First-principles data

Crystal	Space group	Case	Theory	Result	experimental value
tetragonal Co7Ni8Ga	No. 123	-	r2SCAN	compression modulus 212 GPa	-
monoclinic ZnMoO4 (zinc molybdate)	No. 13	-	an independent-particle absorption spectrum (r2SCAN, shifted to HSE06's gap)	calculated absorption onset offset E_onset − Eg 0.09 eV; optical anisotropy Δn (589 nm) 0.222; refractive index n (λ = 589 nm) 2.42	-
hexagonal FeAl3N4(21-30) surface	No. 186	-	r2SCAN	surface formation energy 2.20 J/m^2	-
cubic MoSCl	No. 216	-	r2SCAN+rVV10	crystal density 4.76 g/cm^3; E_hull (compound itself excluded from the hull) -40 meV atom⁻¹; cohesive energy 4.60 eV per atom	-
rhombohedral calcium uranate	-	-	r2SCAN+U	total magnetic moment per atom 0.00 μB per atom	-
LiCAF (LiCAF)	-	-	DD-r2SCANH	calculated VBM–CBM gap 14.29 eV	optical gap = 10.7 eV (optical absorption edge)
Nb3B4Se	P-6m2	-	r2SCAN	total magnetic moment per atom 0.00 μB per atom	-
orthorhombic Co3AlSi5	No. 44	-	r2SCAN	shear elastic modulus 60 GPa; elastic modulus 163 GPa	-
trigonal PdCu5Zn6	No. 164	-	r2SCAN	ρph(300 K) along the best-conducting direction (r2SCAN) 5.74 μΩ·cm; r2SCAN electrical resistivity anisotropy ratio (max/min) 1.18; Ziman resistivity ρe-ph at T = 77 K (r²SCAN) 1.20 μΩ·cm; phonon-limited temperature coefficient of resistivity α (r2SCAN, 300 K) 0.348 % per K; Drude relaxation time at 300 K 10.4 fs; r2SCAN plasma frequency 8.81 eV	-
orthorhombic TiV2O7	No. 33	-	r2SCAN+U	ΔHf -2.58 eV per atom	-
rhombohedral SnGe7Te8	No. 160	-	r2SCAN+rVV10	shear elastic modulus 27 GPa; elastic modulus 64 GPa	-
cubic Ag12Al17	No. 217	-	r2SCAN	transport spin polarisation Pt (negative for minority spin) 0.00 %; min. plasma freq. over all directions 5.75 eV; maximum plasma frequency over all directions 5.75 eV; ρλ product 13.0 10⁻¹⁶ Ω m²; resistivity–mean free path product along the most favorable axis 13.0 10⁻¹⁶ Ω m²; ρ × λ (worst-case axis) 13.0 10⁻¹⁶ Ω m²	-
orthorhombic MnFeNi2B4	No. 25	-	r2SCAN, at 300 K with vibrations	r2SCAN volume at 300 K including vibrational effects 8.20 Å³ per atom	-
Na2PO3	C2/m	-	r2SCAN+rVV10	crystal density 2.71 g/cm^3; E_hull (compound itself excluded from the hull) 33 meV atom⁻¹; cohesive energy 4.70 eV per atom	-
Sc2TiB4S	P-6m2	-	r2SCAN	calculated VBM–CBM gap 0.00 eV	-
hexagonal ScSe (scandium monoselenide)	No. 194	(10-11) surface	r2SCAN	surface formation energy 0.85 J/m^2	-
six-layer hexagonal barium ruthenate(10-10) surface	-	-	r2SCAN	surface formation energy 1.09 J/m^2	-
trigonal ZrBeBC	No. 164	-	r2SCAN	bulk resistivity at room temperature 30.8 μΩ·cm	-
orthorhombic Hg2CdSeS2	No. 36	-	an independent-particle absorption spectrum (r2SCAN+rVV10, shifted to HSE06's gap)	calculated absorption onset offset E_onset − Eg 0.04 eV; optical anisotropy Δn (589 nm) 0.022; refractive index n (λ = 589 nm) 2.73	-
orthorhombic CdZnSb2	No. 29	temperature: 300	Boltzmann equation in r2SCAN+rVV10	isotropic average of the lattice thermal conductivity tensor at 300 K (Boltzmann transport, r2SCAN meta-GGA) 0.58 W m⁻¹ K⁻¹; lowest principal lattice thermal conductivity at 300 K from the phonon Boltzmann equation with r2SCAN force constants 0.47 W m⁻¹ K⁻¹; ratio of maximum to minimum directional lattice thermal conductivity at 300 K from the Boltzmann transport equation with the r2SCAN functional 1.40; average phonon linewidth-to-frequency ratio at 300 K from the Boltzmann transport equation with r2SCAN 7.03 %; proportion of κL due to wave-like phonon tunnelling at 300 K (Boltzmann equation, r2SCAN) 28.46 %	-
orthorhombic BeSiP2	No. 26	-	r2SCAN	compression modulus 100 GPa	-
orthorhombic HfSnO4	No. 18	-	r2SCAN	total magnetic moment per atom 0.00 μB per atom	-
trigonal ScAlCO	No. 164	-	r2SCAN+rVV10	V/N 11.8 Å³ per atom	ScAlCO (R-3m): volume = 11.55 Å³/atom (293 K, diffraction)
pyrochlore neodymium stannate	-	-	r2SCAN	ΔHf -2.79 eV per atom	formation enthalpy = -3061 kJ/mol (drop solution calorimetry with the oxides' enthalpies)